* HgPbPt<sub>10</sub>Si<sub>2</sub> (Pmmm), -1.5% biaxial strain in the (100) plane: PBEsol calculated band gap 0.0 eV
* 8H-CSi, -0.75% uniaxial strain along [11-20]: HSE06 calculated band gap 2.6 eV [experiment: unstrained CSi (8-layer polytype, P63mc): band gap = 2.8 eV (optical)]
* K2NiF4-type Ba<sub>2</sub>O<sub>4</sub>Sn: PBE0@PBE calculated band gap 5.1 eV
* GeSb<sub>2</sub>Se<sub>2</sub>Te<sub>2</sub> (R-3m), at 2 GPa: revTPSS calculated band gap 0.0 eV
* NbSSe (P6<sub>3</sub>mc), at 1 GPa: r²SCAN+rVV10 calculated band gap 0.0 eV
* In<sub>2</sub>PTe (Imma): r²SCAN+D3(BJ) calculated band gap 0.0 eV
* Pb4C3Ge (Amm2), -2% biaxial strain in the (010) plane: BLYP calculated band gap 0.0 eV
* As<sub>2</sub>B<sub>3</sub>GaN<sub>2</sub> (Pmm2): LDA calculated band gap 0.3 eV